* PZT 50/50 (Pb2ZrTiO6) [P4/mmm], under 3 GPa pressure: r2SCAN (remark: doubtful) electron effective mass m* 0.80 mₑ
* 1T-SnSe2 [P-3m1], +3.6% shear strain between [1-100] and [0001]: PBEsol+D3 strain energy 0.989 meV per atom, τ 0.356 GPa
* manganese(II) chloride (MnCl2) [C2/m]: LDA+U maximum local spin moment 4.569 μB
* KCu2NbSe4 [Ama2], at 4 GPa: PET-OMat-S (machine-learned potential) mean atomic volume 23 A^3/atom [experiment: KCu2NbSe4 (Ama2) at ambient pressure: volume = 25.42 Å³/atom (diffraction)]